First-principles data

Crystal; Symmetry; System; Method; Remark; Result; experiment
KLiZnS2; I-4m2; -; hybrid DFT (HSE06); -; "unit cell dimension a 3.959 Å; c-axis lattice parameter 13.32 Å; volumetric mass density 2.793 g cm⁻³; average nearest-neighbor distance ⟨dNN⟩ 2.600 Å"; -
FrRb2TaO4; I-42m; -; mBJ; doubtful; mh* (harmonic average over directions) 4.243 m0; -
Zn₇S₄Te₃; R3m, #160; -; PET-OMat-S (machine-learned potential); -; "Hill-averaged shear modulus GH 26.10 GPa; Hill Young's modulus EH 67.28 GPa; single-crystal elastic constant C11 91.60 GPa; single-crystal elastic constant C12 33.24 GPa; single-crystal elastic constant C13 30.62 GPa; single-crystal elastic constant C33 106.3 GPa"; -
SrCa₅Sb₃At₃; Cm, #8; P = 6 GPa; DFT (r2SCAN); -; εs 10.7; -
intermetallic Hf₃Fe₂Ni; P4/mmm, #123; -; AM05; -; electronic density of states near the Fermi level (within about 0.4 eV) 0.791 states/eV per atom; -
tantalum tungsten boride TaWB₂; C2, #5; -; hybrid DFT (HSE06); -; "electronic density of states near the Fermi level (within about 0.4 eV) 0.273 states/eV per atom; highest zone-center phonon frequency of the computed cell 683.9 cm^-1"; -
strontium cadmium oxide Sr₂CdO₃; I4/mmm, #139; -; DFT-PBEsol; without LO-TO splitting; highest optical phonon frequency at Γ 482 cm^-1; -
strontium copper hydride SrCuH₃; Cmc2₁, #36; -; DFT (r2SCAN); -; εs 11.6; -
ordered SrScIn₀.₇₅Ga₀.₂₅; I4mm, #107; +2% axial strain along [110] at fixed cross-section; DFT-PBEsol; without LO-TO splitting; highest optical phonon frequency at Γ 219 cm^-1; -
Ga₃Al₄P₃As₄; R3m, #160; -; DFT-PBEsol; -; mean atomic volume 21.7 Å³/atom; -
La₂AsSe; P4/mmm, #123; -; SevenNet-0 (machine-learned potential); -; mean atomic volume 28.8 Å³/atom; -
Ag₂ZnSiSe₃S; P1, #1; -; DFT-PBEsol; -; "polycrystalline transverse sound velocity 1.846 km s⁻¹; θD^el 218.6 K"; -
intermetallic Ru₃Zn; P4/mmm, #123; -; MACE-MPA-0 (machine-learned potential); -; formation energy from the elements 0.09 eV/atom; -
ordered BeZn₁.₅Cd₀.₅SeSTe; P1, #1; -; hybrid DFT (HSE06); -; mean atomic volume 22.4 Å³/atom; -
sodium bismuth indium telluride Na₂BiInTe₄; P2/m, #10; -; DFT (r2SCAN); -; wavenumber of the lowest-lying optical phonon at the Brillouin zone centre (negative if imaginary) 37.54 cm^-1; -
ordered Ge₀.₅Si₃.₅C; R3m, #160; P = 6 GPa; DFT (r2SCAN); -; wavenumber of the lowest-lying optical phonon at the Brillouin zone centre (negative if imaginary) 80.71 cm^-1; -
CsBe₄P₂As; P4/mmm, #123; -; DFT (r2SCAN); -; "wavenumber of the lowest-lying optical phonon at the Brillouin zone centre (negative if imaginary) 66.84 cm^-1; average κL at 300 K 8.471 W m⁻¹ K⁻¹; in-plane (⊥ c) lattice thermal conductivity at 300 K 11.15 W m⁻¹ K⁻¹; lattice thermal conductivity in the c direction at 300 K 3.110 W m⁻¹ K⁻¹; isotropic average of the lattice thermal conductivity tensor at 300 K in the absence of isotopic disorder 8.471 W m⁻¹ K⁻¹"; -
BaSe₃ (barium triselenide); P4̄2₁m, #113; same cell size and shape as BaTe₃; PBEsol+D3; -; theoretical Eg^dir 0.870 eV; unstrained BaSe3 (P-421m): smallest direct gap = 1.7 eV (powder, optical absorption edge)
Mg₂YSbO₆; R3̄, #148; -; DFT-PBEsol; -; "single-crystal elastic constant C13 81.25 GPa; single-crystal elastic constant C33 215.8 GPa; single-crystal elastic constant C44 73.15 GPa; Voigt-Reuss-Hill Poisson ratio ν_VRH 0.261; longitudinal wave speed cL in a polycrystal 7.236 km s⁻¹; polycrystalline transverse sound velocity 4.114 km s⁻¹"; -
gallium bismuth sulfide GaBiS₃; P2₁/m, #11; -; DFT-PBEsol; doubtful; "⟨ε∞⟩ 10.50; long-wavelength index of refraction (isotropic average) 3.240"; -
intermetallic LaCu₂Al; P6₃/mmc, #194; -; DFT-PBEsol; -; theoretical bandgap 0.00 eV; -
akimotoite (MgSiO3); R-3; +3% uniaxial strain along [0001]; DFT-PBEsol; -; mean atomic volume 9.0 Å³/atom; unstrained MgSiO3 (R-3): volume = 8.75 Å³/atom (diffraction)
intermetallic Sc₄RhPd₃; P4/mmm, #123; -; HSE03; doubtful; electronic density of states near the Fermi level (within about 0.2 eV) 0.462 states/eV per atom; -
ruthenium germanide Ru₂Ge₃; P4̄c2, #116; -; hybrid DFT (HSE06); -; mean atomic volume 15.0 Å³/atom; volume = 14.76 Å³/atom (diffraction)
lead cadmium selenide PbCdSe₂; Pmc2₁, #26; -; hybrid DFT (HSE06); -; formation energy from the elements -0.59 eV/atom; -
intermetallic Sc₃Rh₂Zn; P4/mmm, #123; -; hybrid DFT (HSE06); -; mean atomic volume 17.3 Å³/atom; -
TlInSe2O6F2; Pm; -; DFT (r2SCAN); -; conduction-band effective mass 0.62 m0; -
iron cobalt silicide FeCoSi₄; I422, #97; -; DFT-PBEsol; -; "single-crystal elastic constant C33 370.1 GPa; single-crystal elastic constant C44 105.0 GPa; highest zone-center phonon frequency of the computed cell 442.8 cm^-1; Voigt-Reuss-Hill Poisson ratio ν_VRH 0.255; longitudinal wave speed cL in a polycrystal 8.164 km s⁻¹; polycrystalline transverse sound velocity 4.682 km s⁻¹"; -
calcium magnesium vanadium iodide CaMgVI₆; P312, #149; -1% isotropic strain within the (0001) plane; MACE-MPA-0+D3(BJ) (machine-learned potential); without LO-TO splitting; highest optical phonon frequency at Γ 241 cm^-1; -
intermetallic PdCuSn₂; Fm3̄m, #225; -; PET-OMAD-S (machine-learned potential); -; mean atomic volume 18.1 Å³/atom; -
ordered Hf₀.₅Ti₀.₅SeTe; P3̄m1, #164; uniaxial [112̄0] strain of +0.5%; BEEF-vdW; -; "electronic density of states near the Fermi level (within about 0.2 eV) 0.485 states/eV per atom; E(ε) − E(0) 0.076 meV atom⁻¹; σ (uniaxial, tension positive) 0.351 GPa"; -
francium sodium thallium chloride Fr₂NaTl₃Cl₆; Amm2, #38; -; HISS+SOC; -; theoretical bandgap 3.84 eV; -